First-principles data

1. iron vanadate (FeVO₄) (space group I-4m2): rev-vdW-DF2 largest spin moment on one atom 3.702 μB; vs lab value: FeVO4 (P-1): ordered moment = 4.51 μB (for Fe, the largest of three sites, along the ellipse's major axis, at 2 K, by neutron diffraction)
2. TiMo2Al (space group F-43m), (110) surface, 6.6 Å film: vdW-DF-cx work function 4.24 eV
3. MgCr₂Te₄ (space group I4₁/amd), Co on the Cr site, 1 of 8 replaced: B3PW91 computed widest gap near the Fermi level 0.925 eV, computed gap between filled and empty levels 0.925 eV, net spin moment of the cell 21 μB, largest spin moment on one atom 3.262 μB
4. Ba₆RhPd₂Au (space group R3), neutral Pd self-interstitial, vs. pure elements, 30 atoms/cell: hybrid DFT (HSE06) (remark: doubtful: it includes the strain energy of another functional's geometry) formation energy -0.94 eV